Sn2GeSbAs (No. 164); DFT (r2SCAN); theoretical density: 5.43 g/cc; cohesion energy: 3.15 eV per atom; D(E_F): 0.05 per eV per atom
ZrV2H4 (I41/a); DFT (r2SCAN); formation enthalpy: -0.37 eV per atom
BePO2F3 (No. 46); an optimally tuned hybrid (PBE-based); min. direct gap minus E_g (optimally tuned hybrid DFT): 0.16 eV; optimally tuned α_SR: 41.8 %; Wannier spread Ω of the orbital used for tuning: 0.79 Å²
LiNbN2 (No. 11); r2SCAN+rVV10; theoretical minimum direct energy gap: 1.63 eV
Be2Al2O5 (No. 12); hybrid DFT (HSE06); theoretical minimum direct energy gap: 8.03 eV; theoretical density: 3.38 g/cc; energy above the lowest-energy combination of other phases: 258 meV per atom
Rb5Co2F12 (No. 83); r2SCAN+U; formation enthalpy: -2.62 eV per atom
Mg4Mo3O13 (No. 121); DFT (PBE); net magnetic moment μ: 0.00 μ_B/atom
RbTl4Br5 (No. 156); DFT (r2SCAN); formation enthalpy: -1.12 eV per atom
NaBe(SO4)(OH) (No. 14); r2SCAN+rVV10; mean atomic volume: 11.1 Å3/atom
NpNiSi2 (No. 63); DFT (r2SCAN); theoretical density: 8.83 g/cc; energy above the lowest-energy combination of other phases: -56 meV per atom; cohesion energy: 5.35 eV per atom; D(E_F): 0.47 per eV per atom
BaMnF4 (Cmc21); DFT (r2SCAN); mean atomic volume: 15.8 Å3/atom [experiment: volume = 15.93 Å³/atom (245 K, diffraction)]
NaBi3O4Cl2 (No. 38); r2SCANh; mean atomic volume: 18.4 Å3/atom